How well do first-principles methods describe C6H3N5O6 (Pca21)?

Volume. Calculations give 10.59 Å³/atom with r2SCAN+rVV10. In the lab it is 10.90 Å³/atom (90 K, diffraction).